First-principles data

Nb2 S8 Sn1 Ti1 [P-1, triclinic] by LDA (VWN) -> calculated band gap 0.00 eV
Fe1 Ir5 [Cmmm, orthorhombic] by GGA-PBEsol -> compression modulus 318 GPa
Ge1 Pb1 Si1 Sn1 [I212121, orthorhombic] by HSE (remark: doubtful: it includes the strain energy of another functional's geometry) -> alloy formation enthalpy from the I212121 parent compounds Sn2GeSi and Pb2GeSi -0.426 meV/atom
Al1 As1 Ga3 N3 [Cm, monoclinic] by r²SCAN -> unit-cell edge length a 11.14 angstrom, unit cell dimension b 3.365 angstrom, lattice parameter c 5.851 angstrom, crystallographic density D_x 5.437 g/cc, mean nearest-neighbour distance 2.006 angstrom, angle β between the conventional lattice vectors a and c 100.4 degrees
HfGeO4 [Pmmm] by GGA-PBEsol -> atomic volume 11.0 Å^3/atom [measured: HfGeO4 (I41/a): volume 10.34 Å³/atom (diffraction)]
Co1 Ge3 Pt2 Ti3 [R32, rhombohedral] by SCAN+rVV10 (remark: doubtful: it includes the strain energy of another functional's geometry) -> alloy formation enthalpy from the P-6m2 parent compounds TiPtGe and TiCoGe -9.847 meV/atom
Al1 Nb1 Ru3 Ti1 [Amm2, orthorhombic] by r²SCAN+SOC -> electronic density of states near the Fermi level (within about 0.2 eV) 0.176 states/eV per atom
Al1 As1 In4 P4 [Imm2, orthorhombic] by GGA-PBEsol -> atomic volume 24.8 Å^3/atom
Au1 Ba1 O2 [P63/mmc, hexagonal] by r²SCAN -> unit-cell edge length a 4.224 angstrom, lattice parameter c 12.04 angstrom, crystallographic density D_x 6.539 g/cc, mean nearest-neighbour distance 2.102 angstrom, distance from gold to the closest atom in its first coordination shell 1.911 angstrom, largest Au–ligand distance in the first coordination shell 1.911 angstrom
Be1 Mg2 Te6 Zn3 [P3m1, trigonal] by GGA-PBEsol -> lowest Γ-point phonon frequency excluding acoustic modes (imaginary reported as negative) 22.03 1/cm, mean high-frequency relative permittivity 7.578, phonon thermal conductivity perpendicular to the c-axis at room temperature 9.655 W/m-K, n_∞ (orientational average) 2.753
Ag1 S1 Se1 Y1 [P3m1, trigonal], -1% biaxial strain in the (0001) plane by r²SCAN -> strain energy E_s 1.608 meV/atom, half-trace of the in-plane stress tensor (compression negative) -1.044 GPa
Ag1 Co1 Ni2 [R-3m, rhombohedral] by PET-OMat-S (machine-learned potential) -> E_f 0.19 eV/atom
Cd1 O2 P1 Se1 [C2/m, monoclinic] by HSE06+D3 -> crystallographic density D_x 4.480 g/cc, mean nearest-neighbour distance 1.841 angstrom, unit-cell edge length a 5.956 angstrom, unit cell dimension b 9.507 angstrom, lattice parameter c 6.663 angstrom, angle β between the conventional lattice vectors a and c 91.47 degrees
Ta10MoW [C2/m], +0.75% biaxial strain in the (001) plane by r²SCAN -> largest Mo–ligand distance in the first coordination shell 2.876 angstrom, ε_⊥ (normal to the (001) plane) -0.845 %
Ga1 In3 Sb4 [Pmm2, orthorhombic] by GGA-PBEsol -> compression modulus 44 GPa
Nb7 Pt1 [I4/mmm, tetragonal] by MACE-MPA-0 (machine-learned potential) -> elastic constant C44 38.99 GPa, polycrystalline Poisson's ratio ν (Hill average) 0.392, polycrystalline longitudinal sound velocity 5.355 km/s, polycrystalline shear wave velocity 2.256 km/s, elastic Debye temperature θ_D 291.1 K